First-principles data

We ran DFT (r2SCAN) on Gd2O3 [P-4m2] and found that its volume per atom is 16.3 Å3/atom. In experiments on Gd2O3 (Ia-3), the volume is 15.70 Å³/atom (diffraction).
When bcc Fe [Im-3m] (+1.5% uniaxial strain along [110]) is calculated with PET-OMat-S (machine-learned potential), the volume per atom is 11.5 Å3/atom. In experiments on unstrained Fe (Im-3m), the volume is 11.73 Å³/atom (diffraction).
We ran SevenNet-l3i5 (machine-learned potential) on TiHfCN [P4/mmm] and found that its volume per atom is 11.2 Å3/atom.
When Cu2PbO2 (copper lead oxide) [C2/c, monoclinic] (biaxially strained by -1.5% in the (001) plane) is calculated with DFT-PBE, the volume per atom is 15.5 Å3/atom. When unstrained Cu2PbO2 (C2/c) is measured, the volume is 15.08 Å³/atom (diffraction).